First-principles data

At the DFT-r2SCAN level, MgS (space group Pm$\bar{3}$n, no. 223) shows a V/N of 27.9 Å³ per atom. Experiment gives MgS (Fm-3m) a volume of 17.61 Å³/atom (diffraction).
According to r2SCAN+rVV10, EuO$_{4}$S (space group Cmcm, no. 63) (remark: the magnetic order is undecided) has a total magnetic moment per atom of 1.17 Bohr magnetons per atom.
At the PET-MAD, by classical dynamics at 300 K level, AgHgI$_{3}$ (space group Cc, no. 9) (temperature: 800) shows a linear thermal expansion coefficient at room temperature from molecular dynamics with a universal interatomic potential of 39.1 ×10⁻⁶ K⁻¹.
At the r2SCAN+U level, Bi₂FeAlO₆ (space group P2₁/c, monoclinic) shows a total magnetic moment per atom of 0.00 Bohr magnetons per atom.